| crystal | space group | functional | result | measured |
|---|---|---|---|---|
| TlLuW2O8 | P-3m1 | r²SCAN+rVV10 | theoretical least direct gap 4.75 eV | - |
| Ba2LaTe2I3 | Pbam | DFT (r2SCAN) | volume 41.9 Å³ per atom | - |
| tungsten aluminum boride MAB phase | - | DFT (r2SCAN) | energy of formation -0.33 eV per atom | - |
| PtBeSi | #62 | DFT (r2SCAN) | energy of formation -0.44 eV per atom | - |
| LuAlCO | #164 | hybrid DFT (HSE06) | theoretical least direct gap 2.33 eV | - |
| Rb2LuInF6 | #148 | the Bethe-Salpeter equation (on r²SCAN's bands) | binding energy of the lowest singlet exciton by the Bethe-Salpeter equation 1.296 eV; height of the first bright exciton above the lowest singlet 0.000 meV; total oscillator strength of the first bright exciton 2.97 per nm³; height of the lowest singlet exciton above the lowest triplet 1682.5 meV | - |
| CaPb2P2 | #194 | r²SCAN+rVV10 | lowest optical vibration at Γ -12 cm⁻¹; highest vibration at Γ, with the longitudinal shift 315 cm⁻¹ | - |
| CaIn4I2Br4 | P4/mnc | r²SCAN+rVV10 | energy of formation -1.03 eV per atom | - |
| YPt | Pm-3m | DFT (r2SCAN) | energy of formation -1.29 eV per atom | YPt (phase not stated): formation enthalpy = -208 kJ/mol (298 K, high temperature calorimetry) |
| monoclinic lanthanum dititanate | - | at 0 K, r²SCAN | largest clamped Pockels coefficient r 21.23 pm/V; clamped n³r in the best direction 258.4 pm/V; largest clamped n³r over the permittivity along the field 4.88 pm/V | - |
| SrAgH | Cmcm | DFT (PBEsol) | phonon-limited resistivity at 300 K along the best direction 38.14 μΩ cm; ratio of the highest to the lowest resistivity by direction 1.35; phonon-limited resistivity at 77 K by Ziman's formula 8.37 μΩ cm; rise of the phonon-limited resistivity with temperature at 300 K 0.40 % per K; Drude lifetime of the electrons at 300 K 12.0 fs; plasma energy in PBEsol 3.10 eV | - |
| cryolithionite (Na1.5Li1.5AlF6) | - | DFT (r2SCAN) | volume 10.9 Å³ per atom | volume = 11.13 Å³/atom (diffraction) |
| BaNdO(BO3) | #189 | r²SCAN, for one domain at 0 K | size of the longitudinal piezoelectric coefficient d along c 0.0 pC/N | - |
| Lu3Al2F15 | #167 | r²SCAN, of the electrons alone, at long wavelengths | refractive index 1.415; birefringence 0.007 | - |
| Na3MgIn4 | P4/mmm | DFT (r2SCAN) | net moment 0.00 μB per atom | - |
| NaSbSe2 | #7 | r²SCAN+rVV10 | theoretical band gap 0.64 eV | NaSbSe2 (Fm-3m): band gap = 1.3 eV (298 K, approximate) |